the RPA on formation and cohesion (on r²SCAN's orbitals) run on SSbSc₂ (space group Pnma) finished: formation energy E_f at the RPA level = -1.57 eV per atom, RPA cohesive energy = 4.91 eV per atom
r²SCAN, at 300 K with vibrations run on beta-Ga2O3 (space group C2/m) finished: V(300 K) from r2SCAN with phonon contributions = 10.60 Å³ per atom [experimental value: volume = 10.44 Å³/atom (273 K, diffraction)]
HSE run on AlFeO₃ (space group R3̄) finished: calculated direct gap Eg^dir = 3.56 eV
r²SCAN+rVV10 run on Se₃SiSn (space group C2/m) finished: shear modulus = 15 GPa, Young's modulus = 37 GPa
HSE run on FMoO₄Tm (space group P2₁/c) (remark: 4f levels left out) finished: calculated band gap = 5.22 eV
r²SCAN run on (112̄0) hexagonal ErGaO₃ surface finished: surface formation energy = 0.99 J/m2
r²SCAN run on (211) B2 MnNi surface finished: surface formation energy = 2.30 J/m2
r²SCAN run on Al₂Cu₂Se₃Te (space group C2) finished: D_calc = 4.93 g cm⁻³, energy above the lowest-energy combination of other phases = 16 meV/atom, atomization energy per atom = 3.76 eV per atom
r²SCAN+rVV10 run on Ge₂O₅W (space group P2₁/c) finished: formation energy = -1.75 eV per atom
HSE run on Mg2ScSbO6 (space group R3) finished: BTE-calculated a-axis lattice thermal conductivity κL at T = 300 K at the HSE06 level = 11.60 W/(m·K), lattice thermal conductivity κb at 300 K from HSE06 BTE calculations = 11.60 W/(m·K), HSE06 κph(300 K) along the crystallographic c axis from the Peierls–Boltzmann equation = 11.43 W/(m·K), phonon mean free path at 50% cumulative lattice thermal conductivity at 300 K (BTE, HSE06) = 53.3 nm, average isotopically pure lattice thermal conductivity at 300 K (BTE, HSE06) = 11.64 W/(m·K), relative contribution of four-phonon processes to the scattering of heat-carrying modes at 300 K, from the Boltzmann transport equation with HSE06 = 3.0 %
r²SCAN+rVV10 run on Cd₂MgSe₄Zn (space group I4̄) finished: mean atomic volume = 26.2 Å³ per atom
r²SCAN run on (201) Ag₂CaGa surface (space group Pnma) finished: surface formation energy = 0.87 J/m2
HSE run on lithium zirconium nitride (space group P3̄m1) finished: total magnetic moment per atom = 0.00 μB/atom
r²SCAN run on In₂Rh₃Y (space group P3̄m1) finished: total magnetic moment per atom = 0.00 μB/atom
r²SCAN run on (110) C38-type manganese aluminum germanide surface finished: surface formation energy = 1.27 J/m2
an independent-particle absorption spectrum (r²SCAN, shifted to HSE06's gap) run on Pb(C₃H₂O₂N₃)Br·H₂O (space group Pna2₁) finished: calculated absorption onset relative to the band gap = 0.12 eV, birefringence Δn at 589 nm = 0.115, refractive index at 589 nm = 1.84